First-principles data

With B3LYP, we obtain for orthorhombic AgVO2(IO3)2 in #56 (remark: it relaxed far from the starting structure) a V/N of 16 Å³ per atom.

Calculations on cubic Laves phase SmRh2 with revPBE+D3 yield a V/N of 18 Å³ per atom. In experiments on SmRh2 (Fd-3m), the volume is 17.61 Å³/atom (diffraction).

With revPBE, we obtain for monoclinic dibarium titanate in #14 a V/N of 19 Å³ per atom. In experiments on it, the volume is 17.61 Å³/atom (diffraction).

With revPBE, we obtain for hexagonal Lu5In3 in #193 a V/N of 28 Å³ per atom.

Calculations on alpha-hafnium metal with r2SCANh yield a V/N of 23 Å³ per atom. In experiments on it, the volume is 22.38 Å³/atom (diffraction).

With HSE06+D3, we obtain for monoclinic zinc diarsenide in #14 a V/N of 23 Å³ per atom. Experiment gives it a volume of 23.29 Å³/atom (diffraction).

Calculations on orthorhombic KIn(TeO3)2 in #62 with revPBE yield a V/N of 19 Å³ per atom. In the lab, it shows a volume of 16.01 Å³/atom (298 K, diffraction).

With GGA-PBE, we obtain for fangite (Tl3AsS4) a V/N of 30 Å³ per atom. In the lab, Tl3AsS4 (Pnma) shows a volume of 27.39 Å³/atom (diffraction).

With BLYP, we obtain for MnP-type nickel monosilicide a V/N of 13 Å³ per atom. When it is measured, the volume is 12.09 Å³/atom (diffraction).

Calculations on Sc5Ge3 in P63/mcm with GGA-PBEsol yield a V/N of 20 Å³ per atom.

With HSE, we obtain for akimotoite (magnesium metasilicate) a V/N of 9 Å³ per atom. In the lab, it shows a volume of 8.75 Å³/atom (diffraction).

With rVV10, we obtain for Cs2CO3 in P21/c a V/N of 21 Å³ per atom. When it is measured, the volume is 21.21 Å³/atom (diffraction).

Calculations on zinc-blende aluminium phosphide with BLYP yield a V/N of 22 Å³ per atom.

Calculations on BaMn2As2 in I4/mmm with optB86b-vdW yield a V/N of 22 Å³ per atom.

Calculations on trigonal Pt2Al3 in #164 with GGA-PBE yield a V/N of 16 Å³ per atom.

Calculations on FeB-type lanthanum monosilicide in #62 with r2SCANh yield a V/N of 26 Å³ per atom. When LaSi (Pnma) is measured, the volume is 25.16 Å³/atom (diffraction).

With GGA-PBEsol, we obtain for spinel cadmium thioindate a V/N of 23 Å³ per atom. Experiment gives it a volume of 22.48 Å³/atom (diffraction).

With PBE+D3, we obtain for CsErZnSe3 in Cmcm a V/N of 29 Å³ per atom. Experiment gives CsErZnSe3 (Cmcm) a volume of 29.45 Å³/atom (153 K, diffraction).

With rVV10, we obtain for tetragonal gold monoiodide in #138 a V/N of 33 Å³ per atom. Experimentally, it has a volume of 32.48 Å³/atom (diffraction).

Calculations on cubic strontium difluoride in #225 with r2SCAN+D3 yield a V/N of 16 Å³ per atom. In experiments on it, the volume is 16.26 Å³/atom (diffraction).

With vdW-DF-cx, we obtain for orthorhombic terbium manganite in #62 a V/N of 11 Å³ per atom. Measurements on it find a volume of 11.49 Å³/atom (diffraction).

With r2SCAN+D4, we obtain for B2 caesium chloride a V/N of 35 Å³ per atom. Experiment gives CsCl (Pm-3m) a volume of 35.04 Å³/atom (diffraction).

With revTPSS, we obtain for K3Mo10O30 in C2/m a V/N of 15 Å³ per atom. In experiments on K3Mo10O30 (C2/m), the volume is 14.08 Å³/atom (diffraction).

With GGA-PBE, we obtain for orthorhombic GdNi in #63 a V/N of 21 Å³ per atom. Experimentally, GdNi (Cmcm) has a volume of 20.62 Å³/atom (diffraction).